Calculated properties

compound & space group & method & result & measured \\
\hline
NiCo2W2Si & Cmcm, No. 63 & DFT (r2SCAN) & maximum on-site magnetic moment 1.36 μB; μ_0M_s 0.48 T; magnitude of the spin polarization at the Fermi level 4 %; energy gain of the FM state over the most stable alternative spin configuration 12.4 meV per magnetic atom & - \\
Fe2P2O7 & C2/m & r2SCAN+U & volume per atom 11.1 Å³ per atom & Fe2P2O7 (P21/c): volume 11.11 Å³/atom (298 K, diffraction) \\
monoclinic double perovskite NbNdBa2O6 & C2/m, No. 12 & PET-OMat corrected by r2SCAN & abs(mean αL) over 300–1200 K 10.3 10⁻⁶/K & - \\
L12 MgAg3 & Pm-3m & DFT (r2SCAN) & enthalpy of formation -0.12 eV per atom & - \\
IrYSb & Pnma, No. 62 & DFT (r2SCAN) & volume per atom 21.2 Å³ per atom & - \\
MnTlLiF6 & P312, No. 149 & r2SCAN+U & maximum on-site magnetic moment 4.21 μB; μ_0M_s 0.00 T; energy gain of the FM state over the most stable alternative spin configuration -5 meV per magnetic atom & - \\
GePH2 & C2, No. 5 & DFT (r2SCAN) & magnetic moment per atom 0.00 μ_B/atom & - \\
Fe2CrTcO6 & P1 & r2SCAN+U & enthalpy of formation -1.81 eV per atom & - \\
RhCsF7 & R3, No. 146 & DFT (r2SCAN) & theoretical density 3.73 g/cm³; energy relative to the most stable decomposition products 72 meV/atom; energy of cohesion 3.15 eV per atom & - \\
RuTiAs & P-62m, No. 189 & DFT (r2SCAN) & volume per atom 14.9 Å³ per atom & - \\
AlBaF5 & P21/m, No. 11 & DFT (r2SCAN) & shear modulus 23 GPa; E-modulus 60 GPa & - \\
FeK3F5 & C2/c, No. 15 & r2SCAN+U & enthalpy of formation -2.77 eV per atom & - \\